| compound | space group | case | theory | remark | result | experiment |
|---|---|---|---|---|---|---|
| CdHg$_{2}$Se$_{3}$ | P3m1 | - | PBE | doubtful: the k-mesh, or the interpolation on it, may be too coarse | polycrystalline longitudinal elastic wave velocity v$_{l}$ 2.995 km s⁻¹; polycrystalline transverse sound velocity 1.395 km s⁻¹; elastic Debye temperature θ$_{D}$ 149.8 K | - |
| δ′-NbN | P63/mmc | - | LDA | - | polycrystalline longitudinal elastic wave velocity v$_{l}$ 8.502 km s⁻¹; polycrystalline transverse sound velocity 4.866 km s⁻¹; elastic Debye temperature θ$_{D}$ 734.5 K | NbN (hexagonal epsilon-NbN, P63/mmc): longitudinal speed of sound = 8.77 km/s (ceramic, 300 K, ultrasonic interferometry), transverse speed of sound = 4.91 km/s (ceramic, 300 K, ultrasonic interferometry); NbN (phase not stated): Debye temperature = 309 K |
| Al$_{2}$Ba | Fd$\bar{3}$m | - | SevenNet-l3i5 (machine-learned potential) | - | polycrystalline longitudinal elastic wave velocity v$_{l}$ 4.146 km s⁻¹; polycrystalline transverse sound velocity 2.099 km s⁻¹; elastic Debye temperature θ$_{D}$ 235.9 K | - |
| Cu | - | - | GFN1-xTB (tight binding) | - | polycrystalline longitudinal elastic wave velocity v$_{l}$ 3.590 km s⁻¹; polycrystalline transverse sound velocity 1.587 km s⁻¹; elastic Debye temperature θ$_{D}$ 221.4 K | longitudinal speed of sound = 4800 m/s (298 K, approximate typical value), transverse speed of sound = 2.26 km/s (polycrystal, 293 K), Debye temperature = 310 K (fcc, X-ray diffraction) |
| ordered Sc$_{0.75}$Al$_{0.25}$N | Pm$\bar{3}$m | - | PET-OMAD-S (machine-learned potential) | - | polycrystalline longitudinal elastic wave velocity v$_{l}$ 10.10 km s⁻¹; polycrystalline transverse sound velocity 6.247 km s⁻¹; elastic Debye temperature θ$_{D}$ 935.1 K | - |
| Lu4As3P | Pm-3m | - | PBEsol | doubtful | polycrystalline longitudinal elastic wave velocity v$_{l}$ 4.390 km s⁻¹; polycrystalline transverse sound velocity 2.674 km s⁻¹; elastic Debye temperature θ$_{D}$ 316.0 K | - |
| Ba2ZrPbO6 | Fm-3m | - | MACE-MPA-0 (machine-learned potential) | - | polycrystalline longitudinal elastic wave velocity v$_{l}$ 5.597 km s⁻¹; polycrystalline transverse sound velocity 3.091 km s⁻¹; elastic Debye temperature θ$_{D}$ 407.7 K | - |
| In$_{2}$Pt | Fm$\bar{3}$m | - | PET-MAD-S 1.6 (machine-learned potential) | - | polycrystalline longitudinal elastic wave velocity v$_{l}$ 3.313 km s⁻¹; polycrystalline transverse sound velocity 1.433 km s⁻¹; elastic Debye temperature θ$_{D}$ 172.2 K | - |
| Sn$_{3}$Th | Pm$\bar{3}$m | keeping the ThRh$_{3}$ lattice | r2SCAN | - | polycrystalline longitudinal elastic wave velocity v$_{l}$ 6.575 km s⁻¹; polycrystalline transverse sound velocity 3.406 km s⁻¹; elastic Debye temperature θ$_{D}$ 439.2 K | - |
| Al$_{12}$Ti | Im$\bar{3}$ | - | SevenNet-0 (machine-learned potential) | - | polycrystalline longitudinal elastic wave velocity v$_{l}$ 6.109 km s⁻¹; polycrystalline transverse sound velocity 2.747 km s⁻¹; elastic Debye temperature θ$_{D}$ 360.7 K | - |
| NaCsGeBr6 | F-43m | - | PBEsol | - | polycrystalline longitudinal elastic wave velocity v$_{l}$ 2.375 km s⁻¹ | - |
| RuCoAl2 | Fm-3m | - | MACE-MPA-0 (machine-learned potential) | - | polycrystalline longitudinal elastic wave velocity v$_{l}$ 7.232 km s⁻¹; polycrystalline transverse sound velocity 4.201 km s⁻¹; elastic Debye temperature θ$_{D}$ 596.2 K | - |
| L12 Rh$_{3}$Ta | - | - | MACE-MPA-0 (machine-learned potential) | - | polycrystalline longitudinal elastic wave velocity v$_{l}$ 5.950 km s⁻¹; polycrystalline transverse sound velocity 3.323 km s⁻¹; elastic Debye temperature θ$_{D}$ 448.0 K | - |
| c-BN | - | - | rev-vdW-DF2 | - | polycrystalline longitudinal elastic wave velocity v$_{l}$ 16.02 km s⁻¹; polycrystalline transverse sound velocity 10.53 km s⁻¹; elastic Debye temperature θ$_{D}$ 1898 K | longitudinal speed of sound = 16000 m/s (zinc blende, orientational average, inelastic X-ray scattering), transverse speed of sound = 10780 m/s (zinc blende, average calculated from measured elastic moduli), Debye temperature = 1700 K (zincblende, derived from infrared spectrum, infrared spectroscopy) |
| VCoSi | F-43m | - | SevenNet-l3i5 (machine-learned potential) | - | polycrystalline longitudinal elastic wave velocity v$_{l}$ 6.986 km s⁻¹; polycrystalline transverse sound velocity 2.691 km s⁻¹; elastic Debye temperature θ$_{D}$ 381.8 K | - |
| Au | - | - | EAM (force field) | - | polycrystalline longitudinal elastic wave velocity v$_{l}$ 3.253 km s⁻¹; polycrystalline transverse sound velocity 1.196 km s⁻¹; elastic Debye temperature θ$_{D}$ 157.2 K | longitudinal speed of sound = 3240 m/s (293 K, hard-drawn), transverse speed of sound = 1.2 km/s (polycrystal, 295 K), Debye temperature = 165 K (fcc, 0 K, calorimetric) |